Within LDA, Co4NiGe (P-6m2, #187) is found to have a N(E) within ~0.2 eV of EF of 1.394 states/eV per atom, a spin polarization near the Fermi level of -66.52 % and a maximum local spin moment of 1.351 Bohr magnetons.

Within LDA, Mn3CuAs2 (P4mm, #99) (+3.6% uniaxial strain along [110]) is found to have a N(E) within ~0.2 eV of EF of 0.667 states/eV per atom, a spin polarization near the Fermi level of -34.24 % and a maximum local spin moment of 3.447 Bohr magnetons.

Within WC, NiAl2 (I4/mmm) is found to have a N(E) within ~0.2 eV of EF of 0.266 states/eV per atom and a Fermi velocity averaged over the Fermi surface of 7.917 10⁵ m/s.

Within GGA-PBE, LaTiO2S (P4/mmm, #123) (at 2 GPa) is found to have a N(E) within ~0.2 eV of EF of 0.389 states/eV per atom.

In (Im-3m) was studied in GGA-PBE, where its N(E) within ~0.2 eV of EF equals 0.501 states/eV per atom, its Fermi velocity averaged over the Fermi surface equals 13.84 10⁵ m/s, its second-order elastic constant C11 equals 33.72 GPa, its second-order elastic constant C12 equals 34.33 GPa and its second-order elastic constant C44 equals 8.81 GPa.

Mn2AuPdNi4 (Pmmm) was studied in LDA, where its N(E) within ~0.2 eV of EF equals 0.937 states/eV per atom, its spin polarization near the Fermi level equals -9.16 % and its maximum local spin moment equals 3.316 Bohr magnetons.

Within r²SCAN, Ag3BO3 (silver orthoborate) (R32, #155) (-2.4% uniaxial strain along [0001]) (remark: doubtful: the average over energy may be far from the value at the Fermi level itself, and can even change the other way) is found to have a N(E) within ~0.2 eV of EF of 0.195 states/eV per atom.

Within LDA, Mo2PtAg (Pmm2, #25) is found to have a N(E) within ~0.2 eV of EF of 0.591 states/eV per atom and a Fermi velocity averaged over the Fermi surface of 3.792 10⁵ m/s.

Within rVV10, CsCl-type MgPd is found to have a N(E) within ~0.2 eV of EF of 0.431 states/eV per atom, an isotropically averaged Drude plasma energy of 7.515 eV and a direction-averaged ρλ of 8.159 10⁻¹⁶ Ω m².

WTi3Si2Ge2 (Pmm2, #25) was studied in WC, where its N(E) within ~0.2 eV of EF equals 0.517 states/eV per atom.

MoRu2Al (Fm-3m, #225) was studied in GGA-PBEsol, where its N(E) within ~0.2 eV of EF equals 0.912 states/eV per atom and its Fermi velocity averaged over the Fermi surface equals 2.516 10⁵ m/s.

Within GGA-PBE, Cr3AlB4 (Pmmm, #47) (-1.5% uniaxial strain along [010]) is found to have a N(E) within ~0.2 eV of EF of 0.465 states/eV per atom.

Within GGA-PBE, TaTi3Si2Ge2 (Pmmm, #47) (+4.5% uniaxial strain along [010], other dimensions held) is found to have a N(E) within ~0.2 eV of EF of 0.650 states/eV per atom, a strain energy per atom of 14.64 meV per atom and a tension-positive uniaxial stress of 6.538 GPa.

Within r²SCAN, BaLi2 (P6/mmm, #191) (on the lattice of BaAu2) is found to have a N(E) within ~0.2 eV of EF of 0.679 states/eV per atom and a Fermi velocity averaged over the Fermi surface of 4.236 10⁵ m/s.

Hf2ZrAl (Pmm2, #25) (+1.6% biaxial strain in the (010) plane, other dimensions held) was studied in GGA-PBEsol, where its N(E) within ~0.2 eV of EF equals 0.898 states/eV per atom, its Fermi velocity averaged over the Fermi surface equals 2.640 10⁵ m/s, its strain energy per atom equals 6.987 meV per atom and its average of the two in-plane principal stresses (tension taken as positive) equals 3.611 GPa.

LaCrGe3 (P63/mmc, #194) (+3% biaxial strain in the (11-20) plane, other dimensions held) was studied in GGA-PBE, where its N(E) within ~0.2 eV of EF equals 0.495 states/eV per atom, its spin polarization near the Fermi level equals -7.07 %, its maximum local spin moment equals 1.719 Bohr magnetons, its strain energy per atom equals 20.99 meV per atom and its average of the two in-plane principal stresses (tension taken as positive) equals 5.349 GPa. Experiment gives unstrained LaCrGe3 (hexagonal perovskite, P63/mmc) an ordered moment of 1.4 μB (for Cr, 5 K, neutron powder diffraction).

Within GGA-PBE, CsTlI3 (Pm-3m) is found to have a N(E) within ~0.2 eV of EF of 0.290 states/eV per atom, a GH of 4.48 GPa, a Young's modulus E in the Hill approximation of 12.08 GPa, a second-order elastic constant C11 of 19.68 GPa, a second-order elastic constant C12 of 10.21 GPa and a second-order elastic constant C44 of 4.31 GPa.

AuScO2 (P4/mmm, #123) (on the lattice of AuAlO2) was studied in r²SCAN+D3(BJ), where its N(E) within ~0.2 eV of EF equals 0.493 states/eV per atom and its Fermi velocity averaged over the Fermi surface equals 2.260 10⁵ m/s.

Within AM05, NbMo2 (Fmmm, #69) is found to have a N(E) within ~0.2 eV of EF of 0.533 states/eV per atom and a Fermi velocity averaged over the Fermi surface of 7.855 10⁵ m/s.

La2MnHfO6 (P4/mmm) was studied in GGA-PBE, where its N(E) within ~0.2 eV of EF equals 0.392 states/eV per atom, its spin polarization near the Fermi level equals -47.42 % and its maximum local spin moment equals 2.770 Bohr magnetons.

Cu (Fm-3m) (+1.6% uniaxial strain along [110]) was studied in LDA, where its N(E) within ~0.2 eV of EF equals 0.299 states/eV per atom and its Fermi velocity averaged over the Fermi surface equals 10.86 10⁵ m/s.

Within optB88-vdW, VSnS4 (P-3m1, #164) (remark: doubtful) is found to have a N(E) within ~0.2 eV of EF of 0.321 states/eV per atom and a spin polarization near the Fermi level of 90.01 %.

Within GGA-PBEsol, ordered Ge2.5Si1.5C (R3m, #160) is found to have a N(E) within ~0.2 eV of EF of 0.139 states/eV per atom.

Within PBE+D3(BJ), TlLiOS (P4/nmm, #129) (on the lattice of LaLiOS) (remark: doubtful) is found to have a N(E) within ~0.2 eV of EF of 0.123 states/eV per atom.